DFT results

[r2SCAN meta-GGA] AgZnPS4 in I-4: length of lattice vector a = 5.784 Å, c lattice constant = 9.274 Å
[r2SCAN meta-GGA] La2AgCu3Al4 in P-4m2, Pt substituting for Ag, 1 in 4: length of lattice vector a = 4.302 Å, c lattice constant = 10.39 Å, ⟨d⟩ from the doped site to its 4 NNs = 2.469 Å, change in average atomic volume = -0.498 %
[r2SCAN+D3(BJ)] ordered HfSnS2.5Se1.5 in Pm: length of lattice vector a = 6.400 Å, unit cell dimension b = 3.698 Å, c lattice constant = 12.22 Å
[HSE06 hybrid DFT] theta-alumina in C2/m, rhenium-on-aluminum substitution (Re_{Al}) (4-fold site), x_Re = 4.17%: length of lattice vector a = 11.65 Å, unit cell dimension b = 2.902 Å, c lattice constant = 5.746 Å, ⟨d⟩ from the doped site to its 4 NNs = 2.003 Å, change in average atomic volume = 0.500 %
[HSE06 hybrid DFT] NaCNS in Pnma, chlorine-on-sulfur substitution (Cl_{S}), 1 in every 8 substituted: length of lattice vector a = 13.50 Å, unit cell dimension b = 4.084 Å, c lattice constant = 5.706 Å, average distance from the dopant site to its nearest neighbor = 2.150 Å, change in average atomic volume = 0.302 %
[r2SCAN meta-GGA] Ga5PAs4 in Imm2: length of lattice vector a = 3.979 Å, unit cell dimension b = 19.88 Å, c lattice constant = 5.617 Å, calculated density = 5.077 g/cc, mean distance to the closest neighbouring atom = 2.417 Å, minimum distance between any two atoms = 2.367 Å
[r2SCAN meta-GGA] Ni2Rh3Hf3B in P-62m: length of lattice vector a = 6.912 Å, c lattice constant = 3.071 Å
[DFT (PBEsol)] Ni (nickel), indium at a substitutional site (In_{Ni}), 1 in every 27 substituted: length of lattice vector a = 3.498 Å, ⟨d⟩ from the doped site to its 12 NNs = 2.529 Å, change in average atomic volume = 2.990 %
[r2SCAN meta-GGA] CaC2-III in C2/m: length of lattice vector a = 7.164 Å, unit cell dimension b = 3.824 Å, c lattice constant = 7.399 Å; vs observed: a = 7.226, b = 3.853, c = 7.376 Å (X-ray powder diffraction refinement, on the paper's own axes)
[r2SCAN meta-GGA] In3Al2PSb4 in R3m: length of lattice vector a = 4.438 Å, c lattice constant = 54.26 Å, calculated density = 4.932 g/cc, mean distance to the closest neighbouring atom = 2.645 Å, minimum distance between any two atoms = 2.366 Å
[r2SCAN meta-GGA] NiRhMg4 in I422: length of lattice vector a = 6.170 Å, c lattice constant = 5.543 Å
[r2SCAN meta-GGA] In2Ir2Sr in I4/mmm, aluminum-on-indium substitution (Al_{In}), 1 in every 10 substituted: length of lattice vector a = 4.475 Å, c lattice constant = 11.04 Å, ⟨d⟩ from the doped site to its 4 NNs = 2.588 Å, change in average atomic volume = -1.536 %
[DFT (PBEsol)] NiPdCo3 in R3m, iron-on-cobalt substitution (Fe_{Co}) (next to 9 Co and 3 Ni), x_Fe = 8.33%: length of lattice vector a = 2.545 Å, c lattice constant = 30.65 Å, ⟨d⟩ from the doped site to its 12 NNs = 2.503 Å, change in average atomic volume = 0.325 %
[r2SCAN meta-GGA] Zn4RuHf5 in P4/mmm: length of lattice vector a = 3.263 Å, c lattice constant = 16.41 Å
[r2SCAN meta-GGA] AlCr3Nb2 in R-3m, cadmium-on-aluminum substitution (Cd_{Al}), 1 in every 4 substituted: length of lattice vector a = 4.824 Å, c lattice constant = 12.79 Å, ⟨d⟩ from the doped site to its 12 NNs = 2.738 Å, change in average atomic volume = 1.414 %
[HSE06 hybrid DFT] GaLuB2O6 in R-3, nitrogen-on-oxygen substitution (N_{O}), x_N = 8.33%: length of lattice vector a = 4.755 Å, c lattice constant = 15.44 Å, average distance from the dopant site to its nearest neighbor = 1.447 Å, change in average atomic volume = 1.279 %
[r2SCAN meta-GGA] Sr2Pt3Ga4Sn in P-4m2, K substituting for Sr, 1 in 8: length of lattice vector a = 4.372 Å, c lattice constant = 10.84 Å, ⟨d⟩ from the doped site to its 16 NNs = 3.417 Å, change in average atomic volume = 0.185 %
[HSE06 hybrid DFT] SnPb2SSe2 in I4/mmm: length of lattice vector a = 6.078 Å, unit cell dimension b = 6.079 Å, c lattice constant = 18.13 Å, calculated density = 7.171 g/cc, mean distance to the closest neighbouring atom = 2.959 Å, mean nearest-neighbour (NN) distance of selenium for a coordination number of 6 = 3.047 Å
[r2SCAN meta-GGA] SnGeSi10 in Pmm2, arsenic-on-silicon substitution (As_{Si}) (site 7 of 10), 1 in every 20 substituted: length of lattice vector a = 3.926 Å, unit cell dimension b = 3.944 Å, c lattice constant = 16.64 Å, ⟨d⟩ from the doped site to its 4 NNs = 2.447 Å, change in average atomic volume = 0.292 %
[HSE06 hybrid DFT] Hg2BeTe3 in Cmc2_1: length of lattice vector a = 13.17 Å, unit cell dimension b = 7.622 Å, c lattice constant = 7.213 Å, calculated density = 7.273 g/cc, mean distance to the closest neighbouring atom = 2.570 Å, minimum distance between any two atoms = 2.438 Å
[r2SCAN meta-GGA] Cd2Zr4O in P-1: length of lattice vector a = 3.308 Å, unit cell dimension b = 6.169 Å, c lattice constant = 7.211 Å, calculated density = 7.399 g/cc, mean distance to the closest neighbouring atom = 2.423 Å, ⟨dNN⟩ for Cd = 2.743 Å
[r2SCAN meta-GGA] Pt3IrSi4 in Pm, silver-on-platinum substitution (Ag_{Pt}) (site 3 of 3), x_Ag = 8.33%: length of lattice vector a = 5.533 Å, unit cell dimension b = 3.589 Å, c lattice constant = 6.007 Å, ⟨d⟩ from the doped site to its 10 NNs = 2.690 Å, change in average atomic volume = 0.532 %
[r2SCAN meta-GGA] layered perovskite distrontium ruthenate: length of lattice vector a = 3.852 Å, c lattice constant = 12.79 Å, calculated density = 5.955 g/cc, mean distance to the closest neighbouring atom = 2.115 Å, minimum distance between any two atoms = 1.926 Å; vs observed: a = 3.887, c = 12.747 Å (diffraction), density 5.911 g/cm³ (K2NiF4 type)
[r2SCAN meta-GGA] InNi5P in P4/mmm, sulfur-on-phosphorus substitution (S_{P}), 1 in every 4 substituted: length of lattice vector a = 3.653 Å, c lattice constant = 6.368 Å, ⟨d⟩ from the doped site to its 8 NNs = 2.223 Å, change in average atomic volume = 0.044 %
[DFT (PBEsol)] NiIr7 in Fm-3m, platinum-on-nickel substitution (Pt_{Ni}), 1 in every 4 substituted: length of lattice vector a = 7.618 Å, ⟨d⟩ from the doped site to its 12 NNs = 2.721 Å, change in average atomic volume = 0.649 %
[DFT (PBEsol)] Fe4VTa in F-43m, nickel-on-iron substitution (Ni_{Fe}), 1 in every 16 substituted (remark: doubtful): length of lattice vector a = 6.584 Å, ⟨d⟩ from the doped site to its 6 NNs = 2.353 Å, change in average atomic volume = 0.369 %
[r2SCAN+D3(BJ)] LiYB4H16 in P-42m: length of lattice vector a = 6.094 Å
[r2SCAN meta-GGA] Pd3Ge in I4/mcm: length of lattice vector a = 5.445 Å, c lattice constant = 8.032 Å
[r2SCAN meta-GGA] MoZr2HfC4 in P-1, nitrogen-on-carbon substitution (N_{C}) (next to 2 Hf, 1 Mo and 3 Zr), 1 in every 16 substituted: length of lattice vector a = 3.241 Å, unit cell dimension b = 5.617 Å, c lattice constant = 5.622 Å, ⟨d⟩ from the doped site to its 6 NNs = 2.322 Å, change in average atomic volume = -0.235 %
[r2SCAN meta-GGA] CoNbZrSi2 in I-4m2, aluminum-on-cobalt substitution (Al_{Co}), 1 in every 5 substituted: length of lattice vector a = 3.794 Å, c lattice constant = 11.15 Å, ⟨d⟩ from the doped site to its 8 NNs = 2.615 Å, change in average atomic volume = 0.870 %
[r2SCAN+rVV10] PdSeICl in P-1: length of lattice vector a = 4.112 Å, unit cell dimension b = 6.602 Å, c lattice constant = 8.606 Å, calculated density = 5.388 g/cc, mean distance to the closest neighbouring atom = 2.451 Å, mean layer spacing = 7.989 Å
[r2SCAN meta-GGA] TiZr2Hf3N6 in P-3m1, phosphorus-on-nitrogen substitution (P_{N}) (site 3 of 3), 1 in every 24 substituted: length of lattice vector a = 3.212 Å, c lattice constant = 15.71 Å, ⟨d⟩ from the doped site to its 6 NNs = 2.411 Å, change in average atomic volume = 2.280 %